First-principles data

- C<sub>12</sub>H<sub>36</sub>Cl<sub>12</sub>O<sub>6</sub>S<sub>6</sub>Tc<sub>3</sub> [P-1, triclinic], external pressure of 3 GPa: DD-RSH-CAM calculated band gap 4.97 eV
- Co<sub>2</sub>FeGa [Fm-3m, cubic], external pressure of 4.5 GPa: BEEF-vdW net moment 1.25 μB/atom; vs observed: Co2FeGa (Fm-3m) at ambient pressure: saturation moment per atom 1.26 μB